{"compound": "BaGa2GeTe5", "space_group": "I-4, tetragonal", "method": "r²SCAN", "mean atomic volume [Å3/atom]": 39.0}
{"compound": "GeSn2Sr5", "space_group": "Fmmm, orthorhombic", "method": "r²SCAN", "mean atomic volume [Å3/atom]": 36.3}
{"compound": "BiClY2", "space_group": "P6_3/mmc, hexagonal", "method": "r²SCAN", "mean atomic volume [Å3/atom]": 26.5}
{"compound": "CsPN2", "space_group": "C2/c", "method": "HSE06", "mean atomic volume [Å3/atom]": 20.1}
{"compound": "Mn2O6SiSn", "space_group": "I2_12_12_1, orthorhombic", "method": "r²SCAN+U+rVV10", "mean atomic volume [Å3/atom]": 11.5}
{"compound": "Hf4W7Tc3Zn2", "space_group": "P4/mmm", "method": "r²SCAN", "mean atomic volume [Å3/atom]": 16.6}
{"compound": "CuLa2O5Y", "space_group": "P2_1/m, monoclinic", "method": "r²SCAN", "mean atomic volume [Å3/atom]": 17.2}
{"compound": "BiNbO4 (bismuth niobate)", "space_group": "Cc, monoclinic", "measured": "BiNbO4 (P-1): volume = 13.55 Å³/atom (diffraction)", "method": "r²SCAN", "mean atomic volume [Å3/atom]": 18.6}
{"compound": "CoSbTe", "space_group": "Pmn21", "method": "r²SCAN", "mean atomic volume [Å3/atom]": 20.9}
{"compound": "CaHf2MnSe6", "space_group": "C2, monoclinic", "method": "r²SCAN", "mean atomic volume [Å3/atom]": 26.2}
{"compound": "Fe4Mo2O9", "space_group": "P-1", "method": "r²SCAN+U", "mean atomic volume [Å3/atom]": 10.8}
{"compound": "Pb2ScSbO6 (lead scandium antimonate)", "space_group": "R3, rhombohedral", "method": "r²SCAN", "mean atomic volume [Å3/atom]": 13.4}
{"compound": "Hg2ScSn", "space_group": "P4/mmm, tetragonal", "method": "r²SCAN+rVV10", "mean atomic volume [Å3/atom]": 21.7}
{"compound": "CaZrSe3 (calcium zirconium selenide)", "space_group": "Cmcm, orthorhombic", "method": "r²SCAN+rVV10", "mean atomic volume [Å3/atom]": 24.4}
{"compound": "Lu2Fe3Si4", "space_group": "Cmcm", "method": "r²SCAN", "mean atomic volume [Å3/atom]": 15.4}
{"compound": "Cu3Nd2O6", "space_group": "C2/m, monoclinic", "method": "r²SCAN+U", "mean atomic volume [Å3/atom]": 12.5}